trigonal InGaAl₂P₄(112̄0) (space group No. 156), 9.8 Å thick by SevenNet-0 (machine-learned potential) => surface energy 0.62 J/m²
zinc-blende CdSe (space group F-43m), (110) surface, 13.2 Å film by revPBE => electron affinity 4.43 eV; vs experiment: CdSe (hexagonal, P63mc): electron affinity 4.95 eV
orthorhombic LiSbF₂Br₂(100) (space group No. 31), 3.9 Å thick by PBE0@PBE => calculated smallest direct gap 4.841 eV
rhombohedral YSc₅In₂N₈ (space group No. 160), point defect Si_N (site 7 of 8), 1-in-24 replacement by GGA-PBE => substitution energy 4.76 eV
RbKSn2O3 (space group R-3m, no. 166), neutral potassium antisite on the rubidium site, +1% biaxial epitaxial strain on (0001) (ordered-phase indexing), 28-atom simulation cell by GGA-PBEsol => mean outward shift of the defect site's first shell of neighbours -0.029 Å, largest shift of a host atom 0.029 Å
monoclinic ordered Ge₀.₄Si₀.₆ (space group No. 12), point defect Mg_Si (site 2 of 3), 1-in-18 replacement by GGA-PBE => substitution energy 1.90 eV
tetragonal HfTiNbN₃ (space group No. 107) by MACE-MPA-0 (machine-learned potential) => formation energy -1.52 eV per atom
trigonal Li₂ZrN₂ (lithium zirconium nitride) (space group No. 164), (101̄1) surface plane, 7.5 Å thick by GGA-PBEsol => ionization energy 3.39 eV
L12 Fe3Pd (space group Pm-3m), (111) surface, 8.6 Å film by GGA-PBE => surface energy 1.83 J/m²
3R-molybdenum disulfide, two-dimensional (2D) nanosheet, 1-layer slab by LDA => ionization energy 6.15 eV; vs experiment: MoS2 (2H monolayer, P63/mmc): ionisation energy 6.02 eV (monolayer, UPS)
CaY2Se4 (space group P2/m) by GGA-PBEsol => transverse speed of sound in a polycrystal 2.534 km/s, elastic Debye temperature 277.1 K
monoclinic ordered Ge₀.₁Si₀.₉ (space group No. 8), point defect Ge_Si (q = 0) (site 2 of 9), 30-atom simulation cell, Si-rich chemical potentials by r²SCAN (remark: doubtful) => formation energy -0.02 eV
RbGaF4 (space group I-4m2), (100) surface, 3.7 Å film by HSE06@PBE => calculated smallest direct gap 6.936 eV
cubic Laves phase HfZn₂, point defect Zr_Hf, 1-in-8 replacement by GGA-PBEsol => density of states within about 0.4 eV of the Fermi level 0.915 states/eV per atom
InGaAlN3 (space group P21), (100) surface, 9.8 Å film by HSE06@PBE => calculated smallest direct gap 2.570 eV
PdNb₂Se₆, two-dimensional (2D) nanosheet by GGA-PBEsol => work function 5.30 eV
monoclinic Cr₂VTe₄ (space group No. 12) by GGA-PBE => lattice constant a 13.99 Å, lattice constant b 4.012 Å, lattice constant c 6.981 Å, density 6.431 g/cm³, mean distance to the nearest neighbour 2.748 Å, β of the conventional cell 118.7 °
hexagonal MoSiC₂ (space group No. 186), point defect P_C (next to 3 Mo and 1 Si), 1-in-16 replacement by r²SCAN (remark: doubtful: the average over energy may be far from the value at the Fermi level itself, and can even change the other way) => density of states within about 0.4 eV of the Fermi level 0.412 states/eV per atom
hexagonal MoPI (space group No. 186) by PBE+D3(BJ) (remark: without LO-TO splitting) => highest zone-center phonon 392 cm⁻¹
trigonal Au₂Ag(0001) (space group No. 164), 21.1 Å thick by r²SCAN+rVV10 => work function 5.07 eV
skutterudite LaOs₄As₁₂ by GGA-PBEsol (remark: doubtful) => density of states within about 0.4 eV of the Fermi level 0.295 states/eV per atom
Mg3Zn5O8 (space group Pm), N substituting for O (site 2 of 8), 1 in 16 by PBE+D3(BJ) (remark: doubtful: it includes the strain energy of another functional's geometry) => substitution energy 4.39 eV
orthorhombic PdPtS₂ (space group No. 47), point defect P_S (next to 1 Pd and 3 Pt), 16.7% P substitution by GGA-PBE => lattice constant a 3.505 Å, lattice constant b 6.239 Å, lattice constant c 10.50 Å, mean distance from the doped site to its 4 nearest neighbours 2.308 Å, change in volume per atom 0.028 %
monoclinic Ti₃PtSi₄ (space group No. 6), point defect Tiᵢ (q = 0), 32-atom supercell, referenced to the pure elements by GGA-PBEsol => formation energy 1.13 eV